DFT results

Crystal; Symmetry; Method; Calculated minimum direct band gap [eV]; observed
CoAl2F9; P-3m1; r2SCAN+U; 2.29; -
Ti₂AlRbO₆; Immm; HSE06; 4.81; -
Bi2CoMnO6; C2/c; r²SCAN; 1.10; -
LaBaKI₆; P312; HSE06; 4.51; -
CsKSrWO5; P4/nmm; r²SCAN; 3.24; -
ordered Sb₂Se₁.₅S₁.₅; Pmc2₁; HSE06; 1.60; Sb2Se1.5S1.5 (alloy, Pnma): band gap 1.33 eV (nanostructure, optical absorption)
Ruddlesden–Popper Ta₂SrK₂O₇; -; HSE06; 4.10; -
FeF₃; P2₁; r2SCAN+U; 3.71; -